PBE0 predicts that Cs2Er2W2SiO12 [P2_12_12_1] (remark: 4f levels left out) has a calculated band gap of 5.70 eV.
r2SCAN+rVV10 predicts that Ba7Bi8O24 [R32] has a calculated band gap of 0.00 eV.
HSE06 predicts that SrMgZnN2 [P3m1] has a calculated band gap of 2.10 eV.
r2SCAN predicts that BeAs2 [C2/c] has a calculated band gap of 0.63 eV.
r2SCAN predicts that Mg2Ag3In [P-3m1] has a calculated band gap of 0.00 eV.
r2SCAN+rVV10 predicts that In4Se5 [C2] has a calculated band gap of 0.68 eV.
DD-RSH-CAM with spin-orbit coupling gives AgZn2GaSe4 [I-42m] a calculated band gap of 2.27 eV.
HSE06 predicts that cubic spinel zinc thioaluminate has a calculated band gap of 3.47 eV. As measured, it has a band gap of 3.5 eV (single crystal, 300 K, optical absorption edge).
G0W0 with spin-orbit coupling gives ordered CdGeAs0.5P1.5 [P222_1] a calculated band gap of 1.29 eV.
HSE06 gives ScCrTe3 [P6_322] a calculated band gap of 0.09 eV.
HSE06 gives Bi2Ge4Se7 [R-3m] a calculated band gap of 0.40 eV.
HSE06 predicts that Sr2LaNbN4 [P-421c] has a calculated band gap of 2.75 eV.
r2SCAN+D4 predicts that Zr2TeO6 [P2_1/c] has a calculated band gap of 3.67 eV.
r2SCAN gives DyMgNi4 [F-43m] (remark: 4f levels left out) a calculated band gap of 0.00 eV.
HSE06 predicts that ordered K0.5Na0.5GaSb4 [Pmn2_1] has a calculated band gap of 0.73 eV.
r2SCANh gives CaGe2O5 [Pbam] a calculated band gap of 4.79 eV.
an optimally tuned hybrid gives Ca7Si16O39 [R3] a calculated band gap of 6.25 eV.
r2SCANh gives HgTi2O5 [P-1] a calculated band gap of 4.40 eV.
HSE06 predicts that AlGeAs [Imm2] has a calculated band gap of 1.30 eV.
HSE06 gives MgCd2As2 [I4_1/acd] a calculated band gap of 0.84 eV.
an optimally tuned hybrid with spin-orbit coupling gives ordered Ga0.5Al0.5SiAs [P3m1] a calculated band gap of 1.59 eV.
HSE06 gives BeSnP2 [I-42d] a calculated band gap of 1.62 eV.
HSE06 predicts that K4ZnSeS2 [P-1] has a calculated band gap of 3.00 eV.
DD-r2SCANH with spin-orbit coupling gives ThTiO4 [I4_1/a] a calculated band gap of 6.10 eV.
HSE06 gives Pb4Se3S [Pm-3m] (remark: without spin-orbit coupling) a calculated band gap of 0.57 eV.
PBE0 predicts that lutetium borate [R-3c] has a calculated band gap of 6.22 eV.
HSE06 gives K2TlAsTe3 [P213] a calculated band gap of 1.67 eV.
HSE06 gives lutetium hafnate [C2/m] a calculated band gap of 5.76 eV.
HSE06 gives BaNb2Si4O14 [Cmm2] a calculated band gap of 5.18 eV.
HSE06 gives ordered Hf0.5Zr1.5O3S [Pcca] a calculated band gap of 2.01 eV.
HSE06 gives ordered Ga0.875Al0.125Sb0.5As0.5 [P2] a calculated band gap of 1.22 eV.
r2SCAN gives HfZrO4 [Pmma] a calculated band gap of 4.58 eV.